First-principles data

tetragonal lanthanum dicarbide, (110)-oriented surface, t_film = 16.5 Å
functional: optB88-vdW
remark: doubtful: it includes the strain energy of another functional's geometry
surface energy: 0.86 J/m²

CuAg₂TaSe₄ in P4̄2m
functional: PBEsol
formation energy: -0.42 eV per atom

In₃P₂Sb in Imm2, (010)-oriented surface, t_film = 6.4 Å
functional: PBEsol
surface energy: 0.68 J/m²

Ba₂Mg₃HfZrCo₂ in Pm
functional: r²SCAN
density of states within about 0.4 eV of the Fermi level: 0.785 states/eV per atom

MoWS6 in P4cc
functional: rev-vdW-DF2
hole mass (harmonic mean over directions): 0.939 m_e

In₂AlNSb₂ in P3m1, (112̄0)-oriented surface, t_film = 6.2 Å
functional: PET-OMat-S (machine-learned potential)
surface energy: 0.23 J/m²

Ca₄Si₆BC in R3
functional: WC
density of states within about 0.4 eV of the Fermi level: 0.251 states/eV per atom

V in Im-3m, (110) surface, 4.2 Å film
functional: r²SCAN
density of states within about 0.2 eV of the Fermi level: 1.610 states/eV per atom

Ga₆Te₃SeS₂, sheet
functional: rev-vdW-DF2
remark: doubtful
electron affinity: 4.50 eV

tantala in Cmmm, N_{O} (site 3 of 3), on 1 of 20 sublattice sites
functional: r²SCAN
substitution energy: 4.70 eV

TaNb₅N₆ in Cm, Mo_{Nb} (site 1 of 5), on 1 of 15 sublattice sites
functional: r²SCAN
lattice constant a: 12.30 Å
lattice constant b: 2.960 Å
lattice constant c: 7.588 Å
mean distance from the doped site to its 6 nearest neighbours: 2.189 Å
change in volume per atom: -0.340 %

gallium antimonide, (110)-oriented surface, t_film = 8.6 Å
functional: LDA
ionization potential: 4.65 eV
lab value: ionisation energy = 4.79 eV (single crystal, (110) face, 1x1 surface)

MoSeTe in P6₃mc, sheet, 2L
functional: LDA
remark: doubtful
ionization potential: 5.52 eV

HfVSi in P4/nmm, (100)-oriented surface, t_film = 9.1 Å
functional: PBEsol
density of states within about 0.2 eV of the Fermi level: 0.855 states/eV per atom

sphalerite (zinc sulphide), (110)-oriented surface, t_film = 7.6 Å
functional: LDA
electron affinity: 3.68 eV
lab value: electron affinity = 3.8 eV ((110) face, photoemission ionisation energy minus band gap)

β-nickel diarsenide, (100)-oriented surface, t_film = 7.0 Å
functional: PBEsol
density of states within about 0.2 eV of the Fermi level: 0.496 states/eV per atom